Within DFT-LDA, HfZr3Zn2In2 (I4mm) is found to have an average DOS within approximately ±0.4 eV of the Fermi level of 0.828 states/eV per atom.

Co2ZnGe2 (P-3m1) was studied in HISS (remark: without LO-TO splitting), where its highest-frequency Γ mode without LO–TO splitting equals 315 cm^-1.

Within HSE06+D3(BJ), CuYTe2 (R3m) is found to have a calculated band gap of 0.91 eV. As measured, CuYTe2 (low-temperature trigonal, P-3m1) has a band gap of 0.6 eV (ceramic).

ScGe (Cmcm) (biaxially strained by +1.6% in the (001) plane, cell otherwise fixed) was studied in PET-MAD-S 1.6 (machine-learned potential), where its lowest ω_opt(Γ) (< 0 if imaginary) equals 109.7 cm^-1.

BaPt4Cd (F-43m) was studied in r2SCAN meta-GGA, where its lattice parameter along the a axis equals 7.774 angstrom, its theoretical density equals 14.56 g cm⁻³, its mean distance to the closest neighbouring atom equals 2.894 angstrom, its minimum first-shell coordination distance d_min of Ba equals 3.225 angstrom and its longest center-to-vertex distance in the Ba coordination polyhedron equals 3.366 angstrom.

SnPbGe2Te6 (P312) (-0.5% (0001) biaxial strain) was studied in r²SCAN+rVV10, where its lattice parameter along the a axis equals 7.195 angstrom, its unit-cell parameter c equals 7.383 angstrom, its theoretical density equals 6.205 g cm⁻³, its mean distance to the closest neighbouring atom equals 2.656 angstrom, its minimum first-shell coordination distance d_min of Te equals 2.579 angstrom and its longest center-to-vertex distance in the Te coordination polyhedron equals 2.579 angstrom.

Within MACE-MPA-0 (machine-learned potential), Cs3La3Te5S (Cm) is found to have a bulk modulus B of 24 GPa.

CaPd2SiAs (Fmm2) was studied in r2SCAN meta-GGA, where its V/N equals 18.0 Å^3/atom.

ilmenite-type NaMnCl3 (+1.5% (11-20) biaxial strain) was studied in SevenNet-l3i5 (machine-learned potential), where its lowest ω_opt(Γ) (< 0 if imaginary) equals 76.15 cm^-1.

YTaAs (I4/mmm) (+2.25% (001) biaxial strain) was studied in r²SCAN+SOC, where its average DOS within approximately ±0.2 eV of the Fermi level equals 0.598 states/eV per atom, its strain energy equals 16.53 meV per atom and its average in-plane normal stress (+ tensile, − compressive) equals 5.471 GPa.

ScHfRuCo (F-43m) was studied in DFT (PBEsol), where its bulk modulus B equals 172 GPa.

Within r2SCAN meta-GGA, ordered Mo1.5W0.5N (Pmm2) (uniaxially strained by +2% along [001]) is found to have a calculated band gap of 0.00 eV.